DFT results

[DD-r2SCANH with spin-orbit coupling] In2Li2S6Si (Cc), on the r2SCAN structure: calculated energy band gap = 3.99 eV [expt.: band gap 3.61 eV]
[rev-vdW-DF2] trinickel tellurate (Ni3TeO6) (R3): calculated energy band gap = 0.22 eV [expt.: optical gap 2.6 eV (roughly, the onset of strong interband transitions, at 4.2 and 300 K, from optical transmittance, on a single crystal)]
[HSE06+D3] orthorhombic LaInO3 (Pnma): calculated energy band gap = 4.54 eV
[revPBE+D3] GaS9SbSm4 (Aea2) (remark: 4f levels left out): calculated energy band gap = 2.17 eV [expt.: band gap 2.23 eV (orthorhombic)]